First-principles data

Cr2AgTe4 in I4_1/amd / DFT-PBEsol / a 7.971 Å / lattice parameter c 11.29 Å
ZrMo2 Laves phase / DFT-PBE / a 7.611 Å [experiment: a = 7.61 Å (diffraction)]
zirconium germanate in Cmmm / DFT-PBEsol / a 6.537 Å / cell parameter along the b axis 6.678 Å / lattice parameter c 3.060 Å / calculated density 5.664 g cm⁻³ / nearest-neighbor distance averaged over all atoms 1.942 Å / shortest interatomic distance 1.891 Å
InGa3As3Sb in Cm / DFT-PBEsol / a 13.78 Å / cell parameter along the b axis 4.161 Å / lattice parameter c 7.211 Å / angle β between the conventional lattice vectors a and c 99.82 degrees
cubic perovskite barium stannate / DFT-PBEsol / a 4.123 Å / calculated density 7.202 g cm⁻³ / nearest-neighbor distance averaged over all atoms 2.232 Å / mean bond length at the Sn site for 6-fold coordination 2.062 Å [experiment: a = 4.115 Å (cubic perovskite), density = 7.23 g/cm³ (cubic perovskite, calculated from measured lattice constant)]
orthorhombic TiNiSi in Pnma / DFT-PBEsol / a 6.092 Å / cell parameter along the b axis 3.627 Å / lattice parameter c 6.952 Å / calculated density 5.822 g cm⁻³ / nearest-neighbor distance averaged over all atoms 2.375 Å / shortest interatomic distance 2.283 Å [experiment: a = 6.139 Å (powder, Guinier X-ray diffraction, on the paper's own axes)]
beta-quartz silica / DFT (LDA) / a 5.055 Å / lattice parameter c 5.544 Å / calculated density 2.439 g cm⁻³ / nearest-neighbor distance averaged over all atoms 1.608 Å / mean bond length at the Si site for 4-fold coordination 1.608 Å [experiment: a = 5.01, c = 5.47 Å (β-quartz, high-temperature phase), density = 2.533 g/cm³ (β-quartz)]
TiZr, (100)-oriented slab, approximately 8 Å in thickness, {11-20}-oriented with respect to the parent hexagonal axes / DFT-PBEsol / a 4.879 Å / cell parameter along the b axis 5.296 Å / nearest-neighbor distance averaged over all atoms 2.842 Å / out-of-plane distance between the outermost atoms 6.098 Å